Simulation summary

| Compound | Symmetry | Case | Method | Remark | Result | experimental value |
|---|---|---|---|---|---|---|
| Sc₆SbSe₃ | P2₁/m, no. 11 | - | r2SCAN meta-GGA | - | elongation of the equilibrium shape 1.03; flatness of the equilibrium shape 1.06; share of the equilibrium shape on its main form of face 19 %; mean surface energy of the equilibrium shape 0.85 J/m²; formation energy of a 5 nm particle -1.124 eV per atom; sphericity of the equilibrium shape 0.93 | - |
| Zr₃Ta₈C₇ | C2/m, no. 12 | - | r2SCAN meta-GGA | - | density 12.14 g/cm³; energy above competing phases 121 meV/atom; cohesive energy 8.13 eV/atom; states at Fermi level 0.36 per eV per atom | - |
| PbZn₃₁Te₃₂ (110) surface | P4̄3m, no. 215 | - | r2SCAN+rVV10 | - | surface energy 0.4 J/m² | - |
| Sc₂MgC | P3m1, no. 156 | - | r2SCAN meta-GGA | - | volume 19 Å³ per atom | - |
| LaNi₄Si (221) surface | Cmmm, no. 65 | NM calculation | r2SCAN meta-GGA | - | surface energy 1.7 J/m² | - |
| hexagonal GaTe | - | - | HSE06+D3 | - | volume 29 Å³ per atom | GaTe (C2/m): volume = 29.94 Å³/atom (diffraction) |
| KCrP | P4/nmm, no. 129 | - | r2SCAN+rVV10 | - | exfoliation energy 21.2 meV/Å²; exfoliation energy without the dispersion term 16.9 meV/Å² | - |
| LaV₃O₉ | C222₁, no. 20 | - | r2SCAN meta-GGA | - | energy of formation -2.8 eV per atom | - |
| BaSi4O9 | Ama2 | - | r2SCAN meta-GGA | - | density 3.14 g/cm³; energy above competing phases 20 meV/atom; cohesive energy 6.39 eV/atom | - |
| Ga₂P₂HCl | P2₁/m, no. 11 | - | r2SCAN+rVV10 | - | shear modulus 19 GPa; Young's modulus 47 GPa | - |
| Ac₄Si₃ | I4̄3d, no. 220 | - | r2SCAN+rVV10 | - | net moment 0.0 μB per atom | - |
| Y2HfO5 | C2/c | - | r2SCAN meta-GGA | - | calculated least direct gap 4.25 eV | - |
| Na2Mg2Zr8Cd3N4 | P-3m1 | - | r2SCAN meta-GGA | - | energy of formation -0.9 eV per atom | - |
| Be2AlSi2N5 | P21 | - | r2SCAN meta-GGA | - | energy of formation -1.4 eV per atom | - |
| MgMo₂O₄ (111) surface | Fd3̄m, no. 227 | - | r2SCAN+U | - | surface energy 1.8 J/m² | - |
| BeB₂N₂ | R3̄m, no. 166 | - | r2SCAN meta-GGA | - | density 3.19 g/cm³; cohesive energy 5.77 eV/atom | - |
| Y₂W₃O₁₂ | R3̄c, no. 167 | - | r2SCAN meta-GGA | - | net moment 0.0 μB per atom | - |
| LiAc₂AgO₄ | P4/mmm, no. 123 | elements: metals | r2SCAN meta-GGA | - | energy of the cheapest swap of two unlike atoms 3.74 eV | - |
| Ca2Mo3O8 | P63mc | - | HSE06 hybrid DFT | - | net moment 0.0 μB per atom | - |
| BiMo2O7(O3) | P21/m | - | HSE06 hybrid DFT | - | calculated least direct gap 3.48 eV; calculated band gap with spin-orbit coupling 3.19 eV | - |
| Rb₂TiO₃ | Cmcm, no. 63 | - | r2SCAN meta-GGA | - | shear modulus 28 GPa; Young's modulus 71 GPa | - |
| Ca5Zn3Ge4O16 | P-1 | - | r2SCAN meta-GGA | - | volume 13 Å³ per atom | - |
| AgBO₂ (110) surface | I4̄2d, no. 122 | - | HSE06, as a correction to r2SCAN+rVV10 | - | ionisation energy by HSE06 6.75 eV; electron affinity by HSE06 at the most stable face 3.81 eV | - |
| Ta4Se9 | Cm | - | r2SCAN+rVV10 | - | net moment 0.0 μB per atom | - |
| Rb₂Si₄O₉ | P6₃/m, no. 176 | - | r2SCAN meta-GGA | - | density 3.77 g/cm³; energy above competing phases 7 meV/atom; cohesive energy 5.88 eV/atom | Rb2Si4O9 (amorphous): density = 2.862 g/cm³ |
| NdYGe₂ | Pmn2₁, no. 31 | - | r2SCAN meta-GGA | 4f moments left out | net moment 0.0 μB per atom | - |
| Mg₂Ga₂Se₅ | P3̄m1, no. 164 | - | DD-r2SCANH with spin-orbit coupling | - | calculated band gap 1.7 eV | - |
| Mn₄NiSb₄ | I4/m, no. 87 | - | r2SCAN meta-GGA | - | density 6.84 g/cm³; energy above competing phases 115 meV/atom; cohesive energy 3.25 eV/atom; states at Fermi level 0.48 per eV per atom | - |
| Ca₃Cd₇(OH)₁₀Cl₁₀ (101̄0) surface | P3m1, no. 156 | - | HSE06, as a correction to r2SCAN+rVV10 | - | ionisation energy by HSE06 8.34 eV; electron affinity by HSE06 at the most stable face 4.00 eV | - |
| Ni5Pt3 | Immm | (013) surface | r2SCAN meta-GGA | - | surface energy 2.2 J/m² | - |
| MgTi₂N₃ | P3̄m1, no. 164 | - | r2SCAN meta-GGA | - | shear modulus 184 GPa; Young's modulus 440 GPa | - |
| ThMg35B72 | Amm2 | - | r2SCAN meta-GGA | - | energy of formation -0.1 eV per atom | - |